First-principles data

GGA-PBEsol predicts that LuScCu2O2Se2 [P4mm] (remark: without LO-TO splitting) has a highest zone-center phonon of 553 cm-1. PET-MAD-S 1.6 (machine-learned potential) gives InGa2NSb2 [Cm] (remark: without LO-TO splitting) a highest zone-center phonon of 558 cm-1. r²SCAN gives Sr2In2PAs [P-6m2] (on the lattice of Sr2Au2PAs) (remark: without LO-TO splitting) a highest zone-center phonon of 274 cm-1. GGA-PBEsol predicts that Ge4SnSSe4 [R3m] (remark: doubtful: it relaxed to a cell whose proportions differ from the given one's by over 8%; without LO-TO splitting) has a highest zone-center phonon of 231 cm-1. r²SCAN gives V4Mo3W intermetallic [Fmmm] (remark: without LO-TO splitting) a highest zone-center phonon of 307 cm-1. GGA-PBEsol predicts that SrSc2O4 (strontium scandium oxide) [Fd-3m] (remark: without LO-TO splitting) has a highest zone-center phonon of 627 cm-1. r²SCAN gives CdRhPdZn intermetallic [F-43m] (keeping the MgRhPdZn lattice) (remark: without LO-TO splitting) a highest zone-center phonon of 226 cm-1. LDA+SOC predicts that PdIn [Pm-3m] (+2.25% uniaxial strain along [111]) (remark: without LO-TO splitting) has a highest zone-center phonon of 156 cm-1. EAM (force field) predicts that ZrPtAl [P63/mmc] (remark: without LO-TO splitting) has a highest zone-center phonon of 252 cm-1. r2SCAN+D3(BJ) predicts that CTe2 [Pa-3] (under 1.5 GPa pressure) (remark: without LO-TO splitting) has a highest zone-center phonon of 1113 cm-1. r²SCAN predicts that In2GaAlAs3P [Cm] (-2% biaxial strain parallel to (001)) (remark: without LO-TO splitting) has a highest zone-center phonon of 368 cm-1. r²SCAN gives Sr2GeO4 [I4/mmm] (-1% biaxial strain in the (001) plane) (remark: without LO-TO splitting) a highest zone-center phonon of 647 cm-1. PET-MAD-S 1.6 (machine-learned potential) predicts that MgScHf2N (magnesium scandium hafnium nitride) [P4/mmm] (remark: without LO-TO splitting) has a highest zone-center phonon of 530 cm-1. In experiments on Cl (Cmce), the highest zone-centre phonon is 539 cm⁻¹ (Raman spectroscopy). HSE06+D3 predicts that Cl [Cmce] (remark: without LO-TO splitting) has a highest zone-center phonon of 560 cm-1. GGA-PBEsol gives Ta3Mo5 intermetallic [P-4m2] (remark: without LO-TO splitting) a highest zone-center phonon of 252 cm-1. SevenNet-l3i5 (machine-learned potential) gives Hf5Cd intermetallic [P4/mmm] (+2% [100] uniaxial strain) (remark: without LO-TO splitting) a highest zone-center phonon of 127 cm-1.